{"compound": "Re3Te2Se2Br", "space_group": "P-1", "method": "HSE06@PBE", "calculated smallest direct gap [eV]": 1.448}
{"compound": "AgBiCs2F6", "space_group": "Fm-3m", "system": "Pb substitutional on Ag (PbAg), on 1 of 4 sublattice sites", "method": "PBE0", "remark": "doubtful", "net spin moment of the cell [μB]": 1}
{"compound": "(110)-oriented zircon-type LuO4V surface", "space_group": "I4_1/amd", "system": "5.0 Å thin film", "method": "BLYP", "electron affinity [eV]": 4.17}
{"compound": "Mo2SeSTe2", "system": "sheet", "method": "HSE06", "calculated band gap [eV]": 1.65}
{"compound": "(001)-oriented Mg4Ni3 surface", "space_group": "C2/m", "system": "5.3 Å thin film", "method": "r2SCAN", "surface energy [J/m2]": 1.26}
{"compound": "CuAu-ordered GaAlAs2", "space_group": "P-4m2", "system": "neutral Ga vacancy, 32-atom cell", "method": "LDA", "remark": "doubtful: the moment doesn't fit the electron count, so bands are partly filled on this k-mesh", "net spin moment of the cell [μB]": 1.694, "largest spin moment on one atom [μB]": 0.259}
{"compound": "(11-20)-oriented anti-CdCl2-type Cs2O surface", "space_group": "R-3m", "system": "18.6 Å thin film", "experiment": "Cs2O (R-3m): electron affinity = 0.6 eV", "method": "BLYP", "electron affinity [eV]": 0.52}
{"compound": "Ga3SbS4", "space_group": "I4/mmm", "method": "PBEsol", "shear modulus (Hill average) [GPa]": 24.95, "Young's modulus (Hill average) [GPa]": 67.13, "elastic constant C11 [GPa]": 127.1, "elastic constant C12 [GPa]": 41.55, "elastic constant C13 [GPa]": 45.98, "elastic constant C33 [GPa]": 128.9}
{"compound": "Pt5S7Se3", "space_group": "P3m1", "system": "Fe substitutional on Pt (FePt) (site 1 of 5), 20% Fe doping", "method": "rev-vdW-DF2", "density of states within about 0.4 eV of the Fermi level [states/eV per atom]": 0.350, "spin polarisation near the Fermi level [%]": -43.43, "net spin moment of the cell [μB]": 1.412, "largest spin moment on one atom [μB]": 1.381}
{"compound": "(11-20)-oriented Ge2Hf2NiPt surface", "space_group": "R3m", "system": "8.4 Å thin film", "method": "PBEsol", "mean distance to the nearest neighbour [Å]": 2.474, "distance between the film's outermost nuclei [Å]": 6.420, "shortest distance between two atoms [Å]": 2.394}
{"compound": "B2 LiMg", "method": "PET-OMAD-S (machine-learned potential)", "bulk modulus [GPa]": 25}
{"compound": "3R-S2W", "space_group": "R3m", "system": "2D sheet, 1-layer", "method": "PBE+D3(BJ)", "electron affinity [eV]": 3.73}
{"compound": "AlAsGaSb", "space_group": "R3m", "system": "Si substitutional on Sb (SiSb), on 1 of 7 sublattice sites", "method": "r2SCAN", "lattice constant a [Å]": 4.130, "lattice constant c [Å]": 20.55, "mean distance from the doped site to its 4 nearest neighbours [Å]": 2.405, "change in volume per atom [%]": -2.096}
{"compound": "calcite CaCO3", "space_group": "R-3c", "experiment": "volume = 12.22 Å³/atom (diffraction)", "method": "SevenNet-0 (machine-learned potential)", "volume [Å³/atom]": 12.7}
{"compound": "Sn2S3Se", "space_group": "P3m1", "system": "I substituting for S (site 2 of 6), 5.56% I", "method": "r2SCAN+D3(BJ)", "remark": "doubtful", "net spin moment of the cell [μB]": 0.394, "largest spin moment on one atom [μB]": 0.033}
{"compound": "(100)-oriented MoNbSi6W surface", "space_group": "Fmm2", "system": "9.1 Å thin film", "method": "PW91", "remark": "doubtful: it includes the strain energy of another functional's geometry", "surface energy [J/m2]": 2.15}
{"compound": "rock-salt TiN", "space_group": "Fm-3m", "system": "(001) surface, 12.8 Å film", "method": "LDA", "remark": "doubtful: it includes the strain energy of another functional's geometry", "surface energy [J/m2]": 1.73}
{"compound": "RhIrO4", "space_group": "Cmmm", "system": "(010) surface, 6.4 Å film", "method": "PBE", "density of states within about 0.2 eV of the Fermi level [states/eV per atom]": 0.682}
{"compound": "(11-20)-oriented Al2AsInP2 surface", "space_group": "P3m1", "system": "4.0 Å thin film", "method": "PBEsol", "surface energy [J/m2]": 0.66}
{"compound": "AsCd2PSe6", "system": "neutral antisite Se on the Cd sublattice (SeCd) (site 2 of 2) in a sheet, calculated in a cell of 30 atoms", "method": "WC", "remark": "doubtful", "ionization potential [eV]": 5.55}
{"compound": "MoSi8W3", "space_group": "Cmmm", "system": "Ta substitutional on W (TaW) (site 1 of 2), on 1 of 9 sublattice sites", "method": "rSCAN", "remark": "doubtful: it includes the strain energy of another functional's geometry", "substitution energy [eV]": -0.02}
{"compound": "MgZnCl4", "space_group": "P-4m2", "system": "Au substituting for Mg, 1 in 4", "method": "rev-vdW-DF2", "net spin moment of the cell [μB]": 0.998, "largest spin moment on one atom [μB]": 0.406}
{"compound": "SnSi5C6", "space_group": "Cm", "method": "r2SCAN", "hole mass (harmonic mean over directions) [m_e]": 0.526}
{"compound": "H3ISr2", "space_group": "P-3m1", "system": "neutral H vacancy (VH) (12-fold site), relative to the pure elements, supercell of 24 atoms", "method": "PBE", "formation energy [eV]": 0.90}
{"compound": "Au3W", "space_group": "Fm-3m", "method": "EAM (force field)", "remark": "doubtful: the cell and its end members may not have kept one structure", "energy of mixing from Au and W in the Im-3m structure [meV/atom]": 416.1}
{"compound": "O4RuW", "space_group": "Cmmm", "method": "MS2", "formation energy [eV/atom]": -1.55}
{"compound": "Li2NbO6Ta", "space_group": "R3", "system": "Hf substitutional on Ta (HfTa), on 1 of 4 sublattice sites", "method": "LDA", "net spin moment of the cell [μB]": 0.999, "largest spin moment on one atom [μB]": 0.116}
{"compound": "Ga2N3Sc", "space_group": "P6_3mc", "system": "neutral interstitial F atom (F_i), relative to the pure elements, supercell of 48 atoms", "method": "SevenNet-0 (machine-learned potential)", "formation energy [eV]": -1.97}
{"compound": "AuCo", "space_group": "P4/mmm", "method": "PBEsol", "density of states within about 0.2 eV of the Fermi level [states/eV per atom]": 1.305, "mean Fermi velocity [10⁵ m/s]": 2.846, "spin polarisation near the Fermi level [%]": -75.15, "largest spin moment on one atom [μB]": 1.768}
{"compound": "ZrO2", "space_group": "P42/nmc", "system": "(100) surface, 5.4 Å film", "experiment": "bulk ZrO2 (tetragonal, P42/nmc): band gap = 5.8 eV", "method": "PBEsol", "calculated band gap [eV]": 2.59}
{"compound": "Ni", "experiment": "a = 3.524 Å (fcc), density = 8.9 g/cm³ (cubic, 293 K)", "method": "PBE", "lattice constant a [Å]": 3.517, "density [g/cm³]": 8.959, "mean distance to the nearest neighbour [Å]": 2.487, "mean distance from Ni to its 12 nearest neighbours [Å]": 2.487}
{"compound": "GeSeSnTe", "space_group": "P2_1/m", "method": "rev-vdW-DF2", "electron effective mass [m_e]": 0.19}